hexagonal Sn2KAsBr2 (space group P-6m2) | SevenNet-l3i5 (machine-learned potential) | elastic constant C44: 0.31 GPa | Poisson's ratio (Hill average): 0.442 | longitudinal speed of sound in a polycrystal: 2.509 km/s | transverse speed of sound in a polycrystal: 0.810 km/s | elastic Debye temperature: 85.88 K
Li<sub>3</sub>As (space group P6<sub>3</sub>/mmc) | PET-OMAD-S (machine-learned potential) | elastic constant C44: 19.99 GPa | Poisson's ratio (Hill average): 0.163 | longitudinal speed of sound in a polycrystal: 5.431 km/s | transverse speed of sound in a polycrystal: 3.448 km/s | elastic Debye temperature: 450.4 K
CoCu<sub>3</sub> (space group P-6m2) | EAM (force field) | elastic constant C44: 37.35 GPa | Poisson's ratio (Hill average): 0.334 | longitudinal speed of sound in a polycrystal: 4.818 km/s | transverse speed of sound in a polycrystal: 2.407 km/s | elastic Debye temperature: 353.7 K
Mo (space group Im-3m) | GGA-PBE | elastic constant C44: 102.6 GPa | Poisson's ratio (Hill average): 0.300 | longitudinal speed of sound in a polycrystal: 6.459 km/s | transverse speed of sound in a polycrystal: 3.455 km/s | elastic Debye temperature: 457.7 K; vs measured: C44 110 GPa (bcc, single crystal, 298 K), Poisson's ratio 0.3 (bcc, polycrystal, from sound speeds), longitudinal speed of sound 6.25 km/s (polycrystal, 295 K), transverse speed of sound 3.47 km/s (ultrasonic), Debye temperature 375 K (calorimetric, heat capacity fit)
ZnSnS<sub>2</sub> (space group R-3m) | PET-OMat-S (machine-learned potential) | elastic constant C44: 22.21 GPa | Poisson's ratio (Hill average): 0.391 | longitudinal speed of sound in a polycrystal: 4.157 km/s | transverse speed of sound in a polycrystal: 1.759 km/s | elastic Debye temperature: 215.9 K
rock-salt HfN (space group Fm-3m) | GGA-PBE | elastic constant C44: 125.9 GPa | Poisson's ratio (Hill average): 0.250 | longitudinal speed of sound in a polycrystal: 5.937 km/s | transverse speed of sound in a polycrystal: 3.428 km/s | elastic Debye temperature: 500.9 K; vs measured: C44 150 GPa (rock salt), Poisson's ratio 0.25 (cubic), Debye temperature 291 K (NaCl type, 298 K, diffraction, X-ray Debye-Waller factors)
Ti2WMoAl12 (space group I4/mmm) | EAM (force field) (remark: doubtful: it relaxed to a cell whose proportions differ from the given one's by over 8%) | elastic constant C44: 30.41 GPa
MgGeN<sub>2</sub> (space group P3m1) | GGA-PBE | elastic constant C44: 55.38 GPa | Poisson's ratio (Hill average): 0.268 | longitudinal speed of sound in a polycrystal: 7.241 km/s | transverse speed of sound in a polycrystal: 4.076 km/s | elastic Debye temperature: 584.7 K
Ga6As2PSb3 (space group P31m) | SevenNet-l3i5 (machine-learned potential) | elastic constant C44: 21.51 GPa
Cu | GGA-PBEsol | elastic constant C44: 93.05 GPa | Poisson's ratio (Hill average): 0.342 | longitudinal speed of sound in a polycrystal: 5.167 km/s | transverse speed of sound in a polycrystal: 2.529 km/s | elastic Debye temperature: 375.9 K; vs measured: C44 75.8 GPa (fcc, single crystal, listed beside 0 K calculations), Poisson's ratio 0.326, longitudinal speed of sound 4.76 km/s (293 K, ultrasonic), transverse speed of sound 2260 m/s (mean value), Debye temperature 315 K (fcc, mean value)
CaMg<sub>2</sub>Bi<sub>2</sub> (space group P-3m1), constrained to the CaMg<sub>2</sub>Sb<sub>2</sub> lattice | PET-OMat-S (machine-learned potential) | elastic constant C44: 24.86 GPa | Poisson's ratio (Hill average): 0.288 | longitudinal speed of sound in a polycrystal: 3.568 km/s | transverse speed of sound in a polycrystal: 1.948 km/s | elastic Debye temperature: 210.8 K
ordered LiFeP<sub>0.5</sub>As<sub>0.5</sub> (space group P4mm) | MACE-MPA-0 (machine-learned potential) | elastic constant C44: 32.55 GPa
In<sub>3</sub>P<sub>2</sub>As (space group P3m1) | GFN1-xTB (tight binding) | elastic constant C44: 17.68 GPa | Poisson's ratio (Hill average): 0.351 | Vickers hardness (empirical estimate): 3.106 GPa | longitudinal speed of sound in a polycrystal: 4.271 km/s | transverse speed of sound in a polycrystal: 2.043 km/s | elastic Debye temperature: 227.9 K
ordered ZnS<sub>0.5</sub>Te<sub>0.5</sub> (space group R3m) | MACE-MPA-0 (machine-learned potential) | elastic constant C44: 18.40 GPa | Poisson's ratio (Hill average): 0.311 | longitudinal speed of sound in a polycrystal: 3.967 km/s | transverse speed of sound in a polycrystal: 2.078 km/s | elastic Debye temperature: 237.6 K
CoZnOSe (space group P3m1) | CHGNet 0.3.0 (machine-learned potential) | elastic constant C44: 17.85 GPa | Poisson's ratio (Hill average): 0.383 | longitudinal speed of sound in a polycrystal: 4.030 km/s | transverse speed of sound in a polycrystal: 1.754 km/s | elastic Debye temperature: 229.4 K
Mo<sub>3</sub>Fe<sub>3</sub>Sn<sub>2</sub> (space group R-3m) | MACE-MPA-0 (machine-learned potential) | elastic constant C44: 27.30 GPa | Poisson's ratio (Hill average): 0.427 | longitudinal speed of sound in a polycrystal: 4.769 km/s | transverse speed of sound in a polycrystal: 1.697 km/s | elastic Debye temperature: 233.3 K
NiCuAl2 (space group P4/mmm) | MACE-MPA-0 (machine-learned potential) | elastic constant C44: 92.77 GPa | Poisson's ratio (Hill average): 0.345 | longitudinal speed of sound in a polycrystal: 6.061 km/s | transverse speed of sound in a polycrystal: 2.946 km/s | elastic Debye temperature: 424.8 K
4H-Ge (space group P6<sub>3</sub>/mmc) | GFN1-xTB (tight binding) | elastic constant C44: 27.37 GPa | Poisson's ratio (Hill average): 0.304 | Vickers hardness (empirical estimate): 4.760 GPa | longitudinal speed of sound in a polycrystal: 4.759 km/s | transverse speed of sound in a polycrystal: 2.525 km/s | elastic Debye temperature: 289.7 K; vs measured: Ge (Fd-3m): Knoop hardness 7.65 GPa, longitudinal speed of sound 5400 m/s (low frequency), Debye temperature 366 K (calorimetric, low-temperature limit); Ge (cubic, Fd-3m): transverse speed of sound 3.207 km/s (0 K); Ge (diamond cubic, Fd-3m): Poisson's ratio 0.278 (125 to 375 K)
In<sub>3</sub>PAs<sub>2</sub> (space group I-4m2) | SevenNet-l3i5 (machine-learned potential) | elastic constant C44: 29.57 GPa | Poisson's ratio (Hill average): 0.287 | Vickers hardness (empirical estimate): 3.759 GPa | longitudinal speed of sound in a polycrystal: 4.048 km/s | transverse speed of sound in a polycrystal: 2.213 km/s | elastic Debye temperature: 240.2 K
Mo<sub>4</sub>AlC<sub>3</sub> (space group P6<sub>3</sub>/mmc) | PET-OMat-S (machine-learned potential) | elastic constant C44: 122.0 GPa | Poisson's ratio (Hill average): 0.269 | longitudinal speed of sound in a polycrystal: 6.903 km/s | transverse speed of sound in a polycrystal: 3.879 km/s | elastic Debye temperature: 561.0 K
Cd2ZnS3 (space group P3m1) | MACE-MPA-0 (machine-learned potential) | elastic constant C44: 14.63 GPa | Poisson's ratio (Hill average): 0.350 | longitudinal speed of sound in a polycrystal: 4.209 km/s | transverse speed of sound in a polycrystal: 2.022 km/s | elastic Debye temperature: 234.0 K
ordered Ba<sub>0.5</sub>Sr<sub>0.5</sub>F<sub>2</sub> (space group P4/mmm) | PET-MAD-S 1.6 (machine-learned potential) | elastic constant C44: 32.22 GPa | Poisson's ratio (Hill average): 0.289 | longitudinal speed of sound in a polycrystal: 4.843 km/s | transverse speed of sound in a polycrystal: 2.638 km/s | elastic Debye temperature: 334.6 K
In2AlP3 (space group I-4m2) | MACE-MPA-0 (machine-learned potential) | elastic constant C44: 47.45 GPa
Pd (space group Fm-3m) | LDA | elastic constant C44: 81.59 GPa; vs measured: C44 71.7 GPa (single crystal)